First-principles data

crystal; space group; case; theory; remark; result; measured
hexagonal VPtBe; #194; no spin; DFT (r2SCAN); -; "volumetric mass density 11.73 g/cm3; cohesion energy 5.30 eV/atom; D(E_F) 0.44 per eV per atom"; -
orthorhombic iron oxyfluoride (FeOF); #40; -; r2SCAN+U; -; "maximum magnetic moment on an individual atom 3.87 μ_B; net magnetization 0.00 T; energy of the lowest non-ferromagnetic order relative to the ferromagnetic state -222 meV per magnetic atom"; FeOF (P42/mnm): ordered moment = 4.8 μB (for Fe, 4.2 K)
LiFe5O8; P4332; -; r2SCAN+U; the magnetic order is undecided; magnetic moment 0.36 Bohr magnetons per atom; saturation moment per atom = 0.34 μB (absolute saturation, 0 K)
hexagonal SrTi(BO3)2; #176; -; DFT (r2SCAN); -; "modulus of rigidity 43 GPa; Young's modulus (Y) 114 GPa"; -
orthorhombic RbSrVO4; #63; -; DFT (PBE); -; E_f -2.61 eV/atom; -
Ag3Pd5O12; Immm; -; DFT (r2SCAN); -; E_f -0.43 eV/atom; -
rhombohedral Fe2Co2Ir3Pd; #160; -; DFT (r2SCAN); -; mean atomic volume 13.4 Å3/atom; -
hexagonal CuAlB4; #191; -; DFT (r2SCAN); -; magnetic moment 0.00 Bohr magnetons per atom; -
monoclinic Sr2CuUO6; #10; -; r2SCAN+U; -; "maximum magnetic moment on an individual atom 0.46 μ_B; net magnetization 0.00 T"; -
tetragonal U5RuN3; #123; -; DFT (r2SCAN); -; "maximum magnetic moment on an individual atom 1.60 μ_B; net magnetization 0.76 T; absolute value of the spin polarization at E_F 56 %; energy of the lowest non-ferromagnetic order relative to the ferromagnetic state 15 meV per magnetic atom"; -
monoclinic silver bismuth tetraiodide (AgBiI4); #10; -; HSE06+D3; -; "computed lowest direct bandgap 2.15 eV; computed electronic band gap E_g with SOC included 1.28 eV; volumetric mass density 6.45 g/cm3; energy above the convex hull of competing phases 8 meV/atom"; "AgBiI4 (alloy, Fd-3m): smallest direct gap = 1.8 eV (film, UV-vis absorption); AgBiI4 (rudorffite, hexagonal setting, R-3m): band gap = 1.72 eV (powder, UV-vis diffuse reflectance)"
cubic BaSn; #221; -; DFT (PBE); -; computed E_gap 0.00 eV; -
YNi2Sn2; P21/m; -; DFT (PBE); -; mean atomic volume 19.6 Å3/atom; -
ScMoO3; R-3; -; DFT (r2SCAN); -; mean atomic volume 11.7 Å3/atom; -
orthorhombic palladium(II) bromide (PdBr2); #58; -; hybrid DFT (HSE06); -; computed E_gap 1.79 eV; -
LiReO3; R3c; -; DFT (r2SCAN); -; "volumetric mass density 8.02 g/cm3; cohesion energy 5.39 eV/atom; D(E_F) 0.33 per eV per atom"; -
orthorhombic LiLu2NbO6; #31; -; hybrid DFT (HSE06); -; computed E_gap 5.15 eV; -
Na2FeScS4; P2/m; -; DFT (r2SCAN); -; "volumetric mass density 2.96 g/cm3; energy above the convex hull of competing phases 55 meV/atom; cohesion energy 4.24 eV/atom"; -
monoclinic Fr2AgTaS4; #5; -; r2SCAN+rVV10; -; magnetic moment 0.00 Bohr magnetons per atom; -
rhombohedral CrVF6; #148; -; r2SCAN+U; -; "maximum magnetic moment on an individual atom 2.43 μ_B; net magnetization 0.61 T; energy of the lowest non-ferromagnetic order relative to the ferromagnetic state 2 meV per magnetic atom"; -
triclinic Fe5Pd2O12; #2; -; r2SCAN+U; -; E_f -1.17 eV/atom; -
rhombohedral Ca3CrN3; #148; -; r2SCAN+rVV10; -; mean atomic volume 15.2 Å3/atom; Ca3CrN3 (Cmcm): volume = 15.72 Å³/atom (diffraction)
MgZn2-type ZrRe2; -; -; DFT (PBE); -; computed E_gap 0.00 eV; band gap = 0 eV (a metal, no gap)
CuZn2GaTe4; I-42m; -; r2SCAN+rVV10; -; computed E_gap 1.18 eV; -